{"compound": "Hg7Se6Te", "space_group": "R3m", "system": "at p = 2 GPa", "method": "DFT (r2SCAN)", "change in volume [%]": -3.697}
{"compound": "Cs2RbTlPd2S4", "space_group": "Cm", "method": "LAK", "calculated band gap [eV]": 1.53}
{"compound": "Li2O", "space_group": "P4_2/mnm", "system": "under biaxial strain of -3.6% in the (110) plane, other dimensions fixed", "method": "DFT-LDA", "mean electronic relative permittivity": 3.031, "long-wavelength refractive index (mean over directions)": 1.741, "measured": "unstrained Li2O (Fm-3m): electronic permittivity 2.68 (infrared reflectivity), refractive index 1.644 (at 589 nm, handbook value)"}
{"compound": "CoAuCu", "space_group": "P3m1", "system": "biaxially strained by +1% in the (11-20) plane", "method": "DFT-LDA", "net moment [μB per atom]": 0.54}